GGA-PBEsol run on monoclinic La9C56 (C2/m) finished: formation energy = -0.11 eV/atom
r²SCAN run on orthorhombic LiP3H2 (Pna2_1) finished: energy above competing phases = 26 meV/atom
r²SCAN run on TiVC (R-3m) finished: calculated band gap = 0.00 eV
HSE run on orthorhombic CdSn2O5 (Cmcm) finished: calculated band gap = 2.14 eV
r²SCAN run on Cu18Au6TlTe (Amm2) finished: magnetic moment = 0.00 μB/atom
r²SCAN run on Al4Sn3Ta3S20 (P1) finished: shear modulus = 15 GPa, Young's modulus = 39 GPa
the study of adsorption in BEEF-vdW (on RPBE's structures) run on tetragonal TiNbIr3 (I4mm), (001)-oriented surface, slab: large finished: spread of the adsorption energy of H over BEEF-vdW's ensemble = 0.09 eV
r²SCAN run on Hf3Pb2CN (P21/m), (001) surface finished: surface energy = 0.09 J/m2
r²SCAN run on CaYPt4Si4 (P4mm) finished: bulk modulus = 151 GPa
r²SCAN+rVV10 run on orthorhombic BaAg2GeS4 (I222), (010)-oriented surface (remark: perhaps lowered by a distortion) finished: surface energy = 0.52 J/m2
r²SCAN run on triclinic Li2MgGa4Te8 (P1) finished: formation energy = -0.67 eV/atom
r²SCAN run on rhombohedral CdZnSeS (R3m) finished: calculated least direct gap = 1.10 eV [measured: Cd0.5Zn0.5S0.5Se0.5 (wurtzite, P63mc): band gap = 2.45 eV (film, 300 K, optical transmission)]